CaPb2SnTeS3 in Pm, monoclinic by MACE-MPA-0 (machine-learned potential) → enthalpy of formation -0.8 eV atom⁻¹
Cs2BaCd2Se4 in C2/m by r2SCAN+SOC (remark: doubtful: it includes the strain energy of another functional's geometry) → enthalpy of formation -1.4 eV atom⁻¹
BaZnSn2 in Cmcm by r²SCAN → enthalpy of formation -0.5 eV atom⁻¹
Ag3InP2O8 in C2/m, monoclinic by GGA-PBEsol → enthalpy of formation -1.5 eV atom⁻¹
Au2SnBi in Pmmn, orthorhombic by SevenNet-l3i5 (machine-learned potential) (remark: doubtful: it relaxed to a cell whose proportions differ from the given one's by over 8%) → enthalpy of formation -0.1 eV atom⁻¹
Ti3Co2Al3 in P-62m by WC (remark: doubtful: it includes the strain energy of another functional's geometry) → enthalpy of formation -0.5 eV atom⁻¹
HfZrBr4Cl2 in C2, monoclinic by TM (remark: doubtful: it includes the strain energy of another functional's geometry) → enthalpy of formation -1.7 eV atom⁻¹
Mn2CoAl2B2 in Cmmm, orthorhombic by r²SCAN → enthalpy of formation -0.4 eV atom⁻¹
Sr2Y2O5 in C2/m, monoclinic by MACE-MPA-0 (machine-learned potential) → enthalpy of formation -3.3 eV atom⁻¹
WPd12 in Im-3 by PET-MAD-S 1.6 (machine-learned potential) → enthalpy of formation 0.0 eV atom⁻¹
BaAg2Bi2 in P4/nmm, tetragonal by HSE (remark: doubtful: it includes the strain energy of another functional's geometry) → enthalpy of formation -0.5 eV atom⁻¹
hexagonal Ni3In by r²SCAN → enthalpy of formation -0.1 eV atom⁻¹ [measured: formation enthalpy = -46.93 kJ/mol, or -0.1216 eV/atom (298.15 K, experimental value quoted from Schmid)]